Y3InO6 (space group R-3), (21-34) surface; r²SCAN; IP 4.8 eV
ordered AlSb0.5As0.5 (space group P-4m2), (1 1 2) facet; r²SCAN; IP 5.3 eV
Li4 N2 Sr1 (space group I4_1/amd), (0 0 1) facet; r²SCAN; IP 3.2 eV
Bi2 Ge1 Te4 (space group R-3m), (0001) facet; r²SCAN+D4; IP 5.4 eV
Gd2 O9 W2 (space group P2_1/c), (1 0 1) facet; r²SCAN+U; IP 7.6 eV
Cu1 K1 Sc2 Se4 (space group Cmcm), (1 3 0) facet; r²SCAN+rVV10; IP 4.7 eV
2H-WS2 (space group P63/mmc), (0001) surface; r²SCAN+rVV10; IP 5.5 eV; vs experiment: WS2 (R3m): ionisation energy 5.74 eV (film, 1 layer)
Ca2 N2 Sn1 (space group P4_2/mbc), (0 0 1) facet; r²SCAN; IP 3.6 eV